Computed values

According to rigid-ion Morse (force field), SnGeSi4O12 (C2) has a bulk modulus B of 30 GPa.
According to PET-OMat-S (machine-learned potential), In2AlN3 (Cmc2_1) has a bulk modulus B of 138 GPa.
According to PET-OMat-S (machine-learned potential), In2GaBAlSb5 (C2) has a bulk modulus B of 47 GPa.
At the PET-OMAD-S+D3(BJ) (machine-learned potential) level, BiSb3Se3Te3 (Cm) shows a bulk modulus B of 47 GPa.
According to SevenNet-0 (machine-learned potential), CaBeTiPb2 (P4/nmm) has a bulk modulus B of 57 GPa.
According to PBE, Cs2PbGeCl6 (Fm-3m) has a bulk modulus B of 24 GPa.
At the SevenNet-l3i5 (machine-learned potential) level, ordered In0.5Al0.5P0.5Sb0.125As0.375 (Cm) shows a bulk modulus B of 57 GPa.
At the EAM (force field) level, TiTa2W3 (P2/m) shows a bulk modulus B of 220 GPa.
At the PET-OMAD-S (machine-learned potential) level, Ta2Nb3WC6 (C2/m) shows a bulk modulus B of 295 GPa.
According to PBE, Ca3CTe (Pm-3m) (remark: doubtful) has a bulk modulus B of 40 GPa.
At the PBEsol level, zinc-blende ZnO shows a bulk modulus B of 145 GPa. As measured, ZnO (P63mc) has a bulk modulus of 143 GPa.
According to PET-OMAD-S (machine-learned potential), Mg4Sn3SiN8 (R3m) has a bulk modulus B of 128 GPa.
At the PBE level, In2GaAl3P6 (Cm) shows a bulk modulus B of 73 GPa.
According to Stillinger-Weber (force field), Cd12Se9TeS2 (Cm) has a bulk modulus B of 54 GPa.
According to MACE-MPA-0 (machine-learned potential), CuNi3Sn2 (Immm) has a bulk modulus B of 118 GPa.
According to PET-MAD-S 1.6 (machine-learned potential), ordered Sc0.5In0.5N (P4/mmm) has a bulk modulus B of 195 GPa.
At the PET-MAD-S 1.6+D3(BJ) (machine-learned potential) level, ordered Al0.125In0.875P0.75As0.25 (C2) shows a bulk modulus B of 66 GPa.
At the MACE-MPA-0 (machine-learned potential) level, ordered Bi2S1.5Te1.5 (Cm) shows a bulk modulus B of 19 GPa.
According to PET-OMat-S (machine-learned potential), ordered Mg0.4Hg0.2Zn0.4Te (R3m) has a bulk modulus B of 36 GPa.
At the PBEsol level, Mg2InSn (Cmmm) shows a bulk modulus B of 49 GPa.
According to rigid-ion Morse (force field), Ba2SrZrSn2O9 (P3m1) has a bulk modulus B of 162 GPa.
According to r2SCAN, ordered KI0.75Cl0.25 (Im-3m) has a bulk modulus B of 16 GPa.
According to PBEsol, NaAgAu2F8 (I422) has a bulk modulus B of 42 GPa.
At the rev-vdW-DF2 level, ordered W0.5Mo0.5SeTe (P-6m2) shows a bulk modulus B of 46 GPa.
At the MACE-MPA-0 (machine-learned potential) level, CuGaS2 (P3m1) shows a bulk modulus B of 67 GPa. In experiments on CuGaS2 (chalcopyrite, I-42d), the bulk modulus is 96 GPa.
According to PET-OMAD-S (machine-learned potential), W2GeSi3 (Amm2) has a bulk modulus B of 208 GPa.
At the PET-MAD-S 1.6+D3(BJ) (machine-learned potential) level, ordered InAl0.5Ga0.5S3 (R3) shows a bulk modulus B of 93 GPa.
At the PET-OMat-S (machine-learned potential) level, SnGeSiN4 (P2_1/m) shows a bulk modulus B of 165 GPa.
According to PET-MAD-S 1.6 (machine-learned potential), WGeSi (Cm) has a bulk modulus B of 189 GPa.
According to PET-OMat-S (machine-learned potential), Pb3CdTe4 (C2/m) has a bulk modulus B of 39 GPa.
According to PET-MAD-S 1.6 (machine-learned potential), HfMoP2 (Imm2) has a bulk modulus B of 156 GPa.
At the SevenNet-l3i5 (machine-learned potential) level, ordered HfGe1.5Si0.5N4 (R-3m) shows a bulk modulus B of 222 GPa.